Calculated properties

[r2SCAN+rVV10] Sb₈Te₉ in R-3m: computed band gap = 0.00 eV
[HSE06] BaSrO2 in R-3m: computed minimum direct band gap = 3.98 eV
[r2SCAN] Ir₂NiHf in P4/mmm: average volume per atom = 14.5 Å³/atom
[r2SCAN] Li4Mn2(CN2)N2 in I4/mmm: computed band gap = 1.47 eV
[r2SCAN] ULi₈P in Cmcm: enthalpy of formation = -0.20 eV atom⁻¹
[r2SCAN] manganese thiochromite (MnCr₂S₄) in C2/m: max. atomic moment = 4.23 Bohr magnetons, magnetization = 0.00 T, lowest energy among non-FM spin configurations, referenced to FM = -52 meV per magnetic atom [experiment: MnCr2S4 (Fd-3m): ordered moment = 4.7 μB (powder, for Mn, 4.2 K, neutron diffraction); MnCr2S4 (spinel, Fd-3m): saturation moment per atom = 0.181 μB (4.2 K, at 10 kOe)]
[HSE06] CdHgAsI in P2/m: computed minimum direct band gap = 2.09 eV
[HSE06] zinc aluminate spinel in Fd-3m: computed band gap = 5.99 eV
[r2SCAN] Fe₃Sr₂O₆Te in I4/mmm: density ρ = 3.98 g/cm3, energy relative to the most stable decomposition products = 8 meV/atom, cohesive energy (E_coh) = 5.12 eV atom⁻¹
[r2SCAN] SnCuTa₂As₄ in I-42m, treated as non-magnetic: density ρ = 7.10 g/cm3, cohesive energy (E_coh) = 4.18 eV atom⁻¹, electronic density of states at the Fermi level N(E_F) = 0.79 per eV per atom
[r2SCAN] BeCo₃W₂ in Cmcm, treated as non-magnetic: K_0 = 296 GPa
[r2SCAN] Fe₃Zn₂Ag₅O₁₀ in C2/m: enthalpy of formation = -1.02 eV atom⁻¹
[PBE] CaBe2GeSi in P4/nmm: density ρ = 3.45 g/cm3, energy relative to the most stable decomposition products = 5 meV/atom, cohesive energy (E_coh) = 3.79 eV atom⁻¹, electronic density of states at the Fermi level N(E_F) = 0.17 per eV per atom
[r2SCAN+U] V₂KRbF₆ in P6₃/mmc: average volume per atom = 15.1 Å³/atom
[r2SCAN+rVV10] CaNa₂Sb₂ in P4/mbm: density ρ = 3.55 g/cm3, energy relative to the most stable decomposition products = 140 meV/atom, cohesive energy (E_coh) = 2.63 eV atom⁻¹
[r2SCAN] Sn₄In₃Sc₃ in Amm2: enthalpy of formation = -0.42 eV atom⁻¹
[r2SCAN] chromium(II) fluoride (CrF₂) in P-1: max. atomic moment = 2.81 Bohr magnetons, magnetization = 0.00 T, lowest energy among non-FM spin configurations, referenced to FM = -225 meV per magnetic atom [experiment: CrF2 (distorted rutile, P21/c): ordered moment = 3.96 μB (for Cr)]
[PBE] AlZnGd₆ in P4/mmm: density ρ = 7.54 g/cm3, energy relative to the most stable decomposition products = 31 meV/atom, cohesive energy (E_coh) = 3.50 eV atom⁻¹, electronic density of states at the Fermi level N(E_F) = 1.17 per eV per atom
[r2SCAN] Li5GaO4 in P-4m2: average volume per atom = 9.6 Å³/atom [experiment: Li5GaO4 (Pbca): volume = 9.60 Å³/atom (diffraction)]
[r2SCAN+U+rVV10 fit to orders, Monte Carlo] CrMn₂BrCl₅ in Pmn2₁, transition: Néel: Néel point from a spin-model fit to magnetic orders = 76 K
[r2SCAN] BeFeSi in Fdd2: density ρ = 5.38 g/cm3, energy relative to the most stable decomposition products = -12 meV/atom, cohesive energy (E_coh) = 4.65 eV atom⁻¹ [experiment: BeFeSi (Γ): density = 5.13 g/cm³]
[r2SCAN] Y₂LiB₆ in Pmma: density ρ = 4.20 g/cm3, cohesive energy (E_coh) = 5.71 eV atom⁻¹, electronic density of states at the Fermi level N(E_F) = 0.21 per eV per atom
[r2SCAN] Co₄Mn₃Ge in I4/mmm: average volume per atom = 11.5 Å³/atom
[r2SCAN+rVV10] MoKN₆ in R-3m (remark: the magnetic order is undecided): max. atomic moment = 0.07 Bohr magnetons, magnetization = 0.05 T, abs(P(E_F)) = 17 %, lowest energy among non-FM spin configurations, referenced to FM = 4 meV per magnetic atom